CdCl₂ [R3̄m], +1.5% (0001) biaxial strain
functional: DFT-HSE06
computed band gap: 4.4 eV
expt.: unstrained CdCl2 (R-3m): band gap 6.4 eV (single crystal, near-normal-incidence reflectance)

TiCl₂ [P3̄m1], at 1.5 GPa
functional: PBE+D3(BJ)
change in volume: -4.177 %

K₂GaBO₄ [F4̄3m], at 7.5 GPa
functional: DFT (LDA)
computed smallest direct gap: 3.496 eV

TaNb₂Bi₃ [Cm]
functional: DFT-r2SCAN
formation energy: 0.4 eV/atom